We ran r2SCAN meta-GGA on Sr6Y2Al4O15 (C2) and found that its net magnetic moment μ is 0.0 μB per atom.
We ran DFT (PBEsol) on Co5Al3 (Cmmm) and found that its formation energy is -0.4 eV atom⁻¹.
We ran r2SCAN meta-GGA on RbLiMgO$_{2}$ (C2/m) (spin-restricted) and found that its cell volume per atom is 14 Å3/atom.
We ran HSE06 hybrid DFT on InSbSe3 (Cmc21) and found that its calculated band gap E$_{g}$ is 0.6 eV. Experiment gives InSbSe3 (α, orthorhombic) a band gap of 1.1 eV.
When Li$_{2}$IrAl (F$\bar{4}$3m) is calculated with r2SCAN meta-GGA, the net magnetic moment μ is 0.0 μB per atom.
When MgHg2CdTe4 (I-42m) is calculated with the study of doping limits (r2SCAN+rVV10, against HSE06's band edges), the n-type doping limit below the conduction band minimum is -0.08 eV and the lowest Fermi level attainable by p-type doping, referenced to the VBM is 0.04 eV.
We ran r2SCAN+U on the (111) facet of monoclinic NaNiO$_{2}$ (on: anion) and found that its adsorption energy of atomic hydrogen on a surface anion is -1.57 eV.
When Ti$_{5}$Mn$_{7}$ (P$\bar{3}$m1) is calculated with r2SCAN meta-GGA, the mean E$_{vac}$ for a set of vacancies is 1.65 eV.
When MoTe$_{2}$ (P6$_{3}$/mmc) is calculated with HSE06+D3, the cell volume per atom is 23 Å3/atom. In the lab, it shows a volume of 24.96 Å³/atom (diffraction).
When the (10$\bar{1}$) facet of ScNb$_{2}$O$_{6}$ (P2$_{1}$/c) is calculated with r2SCAN meta-GGA, the γ$_{surf}$ is 1.0 J/m².
We ran r2SCAN meta-GGA on La$_{2}$ZnO$_{4}$ (P4$_{2}$/ncm) and found that its cell volume per atom is 14 Å3/atom.
When the (111) facet of FeCo$_{10}$B$_{3}$ (Fm$\bar{3}$m) is calculated with r2SCAN meta-GGA, the COOH adsorption energy (r2SCAN) is -1.56 eV, the HCOO adsorption energy (r2SCAN) is -2.47 eV and the E$_{ads}$(COOH) − E$_{ads}$(HCOO) (r2SCAN) is 0.91 eV.